First-principles data

* Hf5S8Se2 (space group P3m1), Te substituting for Se (site 1 of 2), 1 in 6: HSE06+D3(BJ) calculated maximum gap around the Fermi energy 0.704 eV, calculated gap between the highest occupied and lowest unoccupied levels 0.704 eV [experimental value: undoped HfS1.6Se0.4 (alloy, P-3m1): band gap 1.73 eV (300 K, optical absorption edge)]
* Au5 Cu2 Mn1 (space group Pbam), neutral manganese antisite on the gold site (Mn_Au) (site 2 of 3), 32-atom supercell: r²SCAN+rVV10 DOS near EF (about ±0.4 eV) 0.310 states/eV per atom, spin polarisation in the vicinity of the Fermi level -14.28 %, total spin magnetic moment of the cell 22.28 Bohr magnetons, largest local magnetic moment (spin contribution) 4.318 Bohr magnetons
* Ga1 In6 Mg5 (space group Immm), cadmium substituting for magnesium (Cd_Mg) (site 3 of 3), with 20% cadmium: HSE06 DOS near EF (about ±0.4 eV) 0.353 states/eV per atom
* Au1 Hf1 Pd2(110) surface (space group P4/mmm), 4.8 Å thick film: r²SCAN+SOC (remark: doubtful: it includes the strain energy of another functional's geometry) surface energy γ 1.36 J/m2
* Ge2 Si1 (space group C2221), neutral germanium antisite on the silicon site (Ge_Si), 24-atom supercell: HSE06 calculated maximum gap around the Fermi energy 1.288 eV, calculated gap between the highest occupied and lowest unoccupied levels 1.288 eV
* Al1 Mg1 Sc1 Y1 (space group F-43m): OFR2 (remark: doubtful: it includes the strain energy of another functional's geometry) E_f -0.30 eV/atom
* Ga3 Mg2 Ni1(010) surface (space group Cmcm), 8.5 Å thick film: LDA (remark: doubtful) DOS near EF (about ±0.2 eV) 0.387 states/eV per atom
* Mg2Sn2P3As (space group C2), Ge substituting for P (site 1 of 2), 1 in 12: r²SCAN calculated maximum gap around the Fermi energy 0.542 eV, calculated gap between the highest occupied and lowest unoccupied levels 0.307 eV
* Cr1 Se4 Ta2 Te2 (space group P3m1), bismuth substituting for tantalum (Bi_Ta) (site 1 of 2), 1-in-8 replacement: rVV10 DOS near EF (about ±0.4 eV) 0.559 states/eV per atom, spin polarisation in the vicinity of the Fermi level 22.78 %, total spin magnetic moment of the cell 7.489 Bohr magnetons, largest local magnetic moment (spin contribution) 2.275 Bohr magnetons
* InCrS3, neutral S vacancy (next to 1 Cr and 2 In) in a sheet, 20-atom cell, from the pure elements: MACE-MPA-0 (machine-learned potential) defect formation enthalpy ΔHf 1.59 eV
* Ca3AsP2 (space group P-62m), neutral Ca-on-As antisite, 36-atom cell: AM05 (remark: doubtful) total spin magnetic moment of the cell 0.002 Bohr magnetons, largest local magnetic moment (spin contribution) 0.000 Bohr magnetons
* TlMo2O2Cl7 (space group Pmmn), neutral Cl vacancy (site 2 of 3), 24-atom cell: rev-vdW-DF2 total spin magnetic moment of the cell 3.001 Bohr magnetons, largest local magnetic moment (spin contribution) 0.683 Bohr magnetons
* alpha-Ga4GeO8 (space group C2/m), Mo substituting for Ga (4-fold site), 25% Mo: AM05 calculated maximum gap around the Fermi energy 1.792 eV, calculated gap between the highest occupied and lowest unoccupied levels 0.000 eV
* Co1 Ni1 Si3 Zr3 (space group Amm2), gold substituting for nickel (Au_Ni), 1-in-6 replacement: r²SCAN a-axis length 12.95 Å, unit cell dimension b 3.846 Å, cell length c 10.06 Å, doped-site bond distance d_avg, averaged over the 4 nearest neighbours 2.476 Å, lattice volume change on a per-atom basis 1.038 %
* Zn8SSe4Te3 (space group Pm), neutral Te vacancy (site 2 of 3), 32-atom cell, from the pure elements: r²SCAN+SOC (remark: doubtful: it includes the strain energy of another functional's geometry) defect formation enthalpy ΔHf 3.13 eV
* h-TiAl2, zirconium substituting for titanium (Zr_Ti), 1-in-12 replacement: PBEsol substitutional energy -0.12 eV